MgCu2VTe4 in I-42m | optB88-vdW | density of states within about 0.2 eV of the Fermi energy: 0.464 states/eV per atom | spin polarisation near the Fermi level: 95.22 % | maximum spin magnetic moment on a single atom: 1.345 μB
MgBe2ZnSe2S2 in P2 | PBEsol | electron effective mass m*: 0.37 mₑ
CaYSn2 in Amm2, no. 38 | r2SCAN | volumetric mass density: 5.314 g/cm3 | mean distance to the closest neighbouring atom: 3.066 Å | a: 4.277 Å | b-axis lattice constant: 4.657 Å | unit cell dimension c: 11.50 Å | ⟨d⟩ from the Sn site to its 2 NNs: 2.962 Å
GdTeSe2O in P4/nmm, +1.2% shear strain between [100] and [001] | HSE06 | magnetic moment: 1.4 Bohr magnetons per atom
WN in Pm-3m, no. 221, -1% isotropic strain within the (001) plane | PBEsol | volume: 11 Å³ per atom [experiment: unstrained WN (P-6m2): volume = 10.23 Å³/atom (diffraction)]
MoW3 in Immm, +1% biaxial strain in the (010) plane | HSEsol | density of states within about 0.2 eV of the Fermi energy: 0.346 states/eV per atom | mean Fermi speed: 8.627 10⁵ m/s | energy difference ΔE with respect to the unstrained lattice: 5.618 meV atom⁻¹ | average of the two in-plane principal stresses (tension taken as positive): 5.740 GPa
Cs2CdS2 in Ibam, no. 72 | r2SCAN50 | calculated energy gap: 5.7 eV
ScMoN3 in Ama2, no. 40 | r2SCAN (remark: doubtful) | isotropic average of the lattice thermal conductivity tensor at 300 K: 4.417 W/mK | average lattice thermal conductivity of the isotopically pure crystal at 300 K: 4.438 W/mK
ZrSn2S5Se in P3m1 | BEEF-vdW (remark: doubtful: it relaxed to a cell whose proportions differ from the given one's by over 8%) | volume: 26 Å³ per atom
TlHSe in I4mm, no. 107, with the lattice vectors of CsHSe | HSE06 | calculated Eg^dir: 2.622 eV
MgCd2Zn2S5 in R3m, no. 160 | r2SCAN | a: 3.973 Å | unit cell dimension c: 49.23 Å | volumetric mass density: 3.999 g/cm3 | mean distance to the closest neighbouring atom: 2.405 Å
Ti3NbIr2 in Cmmm | HISS | calculated energy gap: 0.0 eV
chalcopyrite-ordered GaSb0.5As0.5 | HSE06 | lowest ω_opt(Γ) (< 0 if imaginary): 68.76 1/cm
Nb2PdSi2 in Immm, no. 71 | HSE12s | density of states within about 0.2 eV of the Fermi energy: 0.229 states/eV per atom
TiAl2 in P6_222, no. 180 | HISS | calculated energy gap: 0.0 eV
Sc3Ni2Zn in P4/mmm, no. 123, +2.4% isotropic strain within the (100) plane | WC | calculated energy gap: 0.0 eV
NaGaAs in C2/m, no. 12, -2% isotropic strain within the (001) plane | HSE06 | lowest ω_opt(Γ) (< 0 if imaginary): 81.04 1/cm
Ta3Ti3Ge2Si in P-62m | HSE06 | calculated energy gap: 0.0 eV
ordered Si0.5Sn0.5 in Pmma, no. 51, at 8 GPa | PBEsol | volume: 24 Å³ per atom
Mg2CdSc6Hg3 in Cmmm, no. 65, with the lattice vectors of Mg2CdSc6Zn3 | PBEsol (remark: without LO-TO splitting) | maximum zone-center phonon frequency (no LO-TO splitting): 304 1/cm
Pb2Zn2SSe3 in R3m, no. 160 | HISS+SOC | volume: 29 Å³ per atom
TlIO3 in R3m, no. 160 | HSE06 (remark: doubtful: two programs disagree under PBEsol) | calculated Eg^dir: 4.103 eV
Heusler LiAg2In in Fm-3m | TM | density of states within about 0.2 eV of the Fermi energy: 0.274 states/eV per atom | mean Fermi speed: 12.56 10⁵ m/s
Co2Zn2Si in P-3m1, no. 164 | MS2 | calculated energy gap: 0.0 eV
ordered Mg0.5Cd0.5Te in R3m, no. 160, uniaxial strain ε = -3% along [0001] | PBEsol | energy difference ΔE with respect to the unstrained lattice: 4.302 meV atom⁻¹ | uniaxial stress (tension positive): -1.305 GPa
Na3LiH4Se4 in P1, no. 1 | PBEsol | calculated Eg^dir: 2.572 eV
tetragonal PbTiO3, uniaxial strain ε = -1% along [100] | r2SCAN | calculated Eg^dir: 3.256 eV
RhPt in R-3m | PBEsol | e-ph resistivity at 300 K (I ∥ ab): 7.221 μΩ cm | phonon contribution to the c-axis resistivity at 300 K: 6.098 μΩ cm | electron-phonon coupling strength λ: 0.441 | electronic mean free path ℓ at 300 K: 5.952 nm
HgAl4As4S in R3m, no. 160 | PBEsol | volume: 23 Å³ per atom
NaF in I4/mmm, no. 139 | rVV10 | lowest ω_opt(Γ) (< 0 if imaginary): 99.30 1/cm
HgHfCl6 in R-3, no. 148, uniaxial strain ε = +3% along [0001] | r2SCAN+D3(BJ)-ATM | energy difference ΔE with respect to the unstrained lattice: 2.811 meV atom⁻¹ | uniaxial stress (tension positive): 1.198 GPa
MgSc3Co2 in P4/mmm | HSE06 | magnetic moment: 0.2 Bohr magnetons per atom